Computed values

* FeCuCa2O4 (P4/mmm), +3.6% equibiaxial strain in (001): HSE06 largest single-site spin moment (m_max) 3.591 Bohr magnetons
* FeMn2Bi3O9 (C2/m): r2SCAN largest single-site spin moment (m_max) 4.100 Bohr magnetons
* NiPt (R-3m), spins alternating (11-20) planes: PBEsol largest single-site spin moment (m_max) 0.000 Bohr magnetons, relative energy E_rel (FM-initialized state taken as zero) 45.99 meV per Ni atom [experimental value: Ni0.5Pt0.5 (alloy, Fm-3m): ordered moment = 0.28 μB (for Ni, magnetic diffuse neutron scattering)]
* FeVO3 (R-3): r2SCAN largest single-site spin moment (m_max) 4.010 Bohr magnetons
* CrRuCl6, two-dimensional structure: PBE largest single-site spin moment (m_max) 2.777 Bohr magnetons
* MnNa2Cl4 (Pbam), -3% [001] uniaxial strain: PBE largest single-site spin moment (m_max) 4.460 Bohr magnetons, E_strain 2.713 meV atom⁻¹, uniaxial stress (+ tensile, − compressive) -1.211 GPa
* MnZnSe2 (P3m1): revPBE largest single-site spin moment (m_max) 4.209 Bohr magnetons
* Fe2SeTe, two-dimensional structure: PBE largest single-site spin moment (m_max) 1.759 Bohr magnetons
* MnSc2S4 (Fd-3m), -1.6% [001] uniaxial strain: PW91 largest single-site spin moment (m_max) 4.480 Bohr magnetons [experimental value: unstrained MnSc2S4 (cubic spinel, Fd-3m): ordered moment = 5.27 μB (single crystal, for Mn, 1.38 K, single-crystal neutron diffraction refinement)]
* VHf2N3 (P21/m): HSE06 largest single-site spin moment (m_max) 2.163 Bohr magnetons
* Mn3CoLi2O8 (R-3m): HSE06 largest single-site spin moment (m_max) 2.372 Bohr magnetons
* Mn4Al13Ge4 (F-43m): PBE largest single-site spin moment (m_max) 0.400 Bohr magnetons
* CrFeO3 (R32): PBE largest single-site spin moment (m_max) 3.655 Bohr magnetons
* Cr2BaF8 (I422): PBE+U largest single-site spin moment (m_max) 2.950 Bohr magnetons
* Bi2FeAlO6 (R3), +2.25% shear strain between [1-100] and [0001]: SCAN largest single-site spin moment (m_max) 4.105 Bohr magnetons
* Fe4CaSr3O8 (Pmmm): PBE+U largest single-site spin moment (m_max) 3.700 Bohr magnetons
* MnSi2O5 (C2/c), spins ferromagnetic: PBEsol largest single-site spin moment (m_max) 4.004 Bohr magnetons
* Mn5Rh8C4 (Amm2): PBE largest single-site spin moment (m_max) 3.850 Bohr magnetons
* MnLi2F4 (Cmmm), -2% equibiaxial strain in (001): PBE+U largest single-site spin moment (m_max) 4.684 Bohr magnetons
* FeLiS2 (C2/m), -1.5% equibiaxial strain in (001): PBEsol largest single-site spin moment (m_max) 0.890 Bohr magnetons, E_strain 4.516 meV atom⁻¹, ⟨σ_∥⟩ (tension positive) -3.295 GPa
* K2NaNi2F7 (I4/mmm): r2SCAN largest single-site spin moment (m_max) 1.720 Bohr magnetons
* AuNiW (P63/mmc): PBE largest single-site spin moment (m_max) 0.000 Bohr magnetons
* Sr2NiB2O6 (P21/c): r2SCAN largest single-site spin moment (m_max) 1.660 Bohr magnetons
* SnCoNa2O4 (C2/m), +1% equibiaxial strain in (001): r2SCAN+rVV10 largest single-site spin moment (m_max) 2.575 Bohr magnetons
* Mn5La4As8 (Amm2): PBE largest single-site spin moment (m_max) 3.220 Bohr magnetons
* BiMn2PO6 (R3m): PBE largest single-site spin moment (m_max) 3.824 Bohr magnetons
* ScFeLa2O6 (P4/mmm): r2SCAN (remark: doubtful) largest single-site spin moment (m_max) 3.280 Bohr magnetons
* Ba3Mn2O8 (R-3m): SCAN largest single-site spin moment (m_max) 1.605 Bohr magnetons
* TiVI6 (P-31m), +0.5% uniaxial strain along [0001]: r2SCAN+rVV10 largest single-site spin moment (m_max) 2.354 Bohr magnetons
* Ti2NiFeO6 (R3), +2% equibiaxial strain in (0001): PBE+U largest single-site spin moment (m_max) 3.439 Bohr magnetons
* BiFeSr2O6 (I4/mmm): r2SCAN largest single-site spin moment (m_max) 3.940 Bohr magnetons
* NiZn2O3 (P-3m1): r2SCAN+rVV10 largest single-site spin moment (m_max) 1.630 Bohr magnetons